DFT results

fcc Co by DFT-LDA => average volume per atom 10.0 Å³ per atom [expt.: volume 11.13 Å³/atom (diffraction)]
MnIrPt4Al2 in R-3m by PET-OMat-S (machine-learned potential) => average volume per atom 15.0 Å³ per atom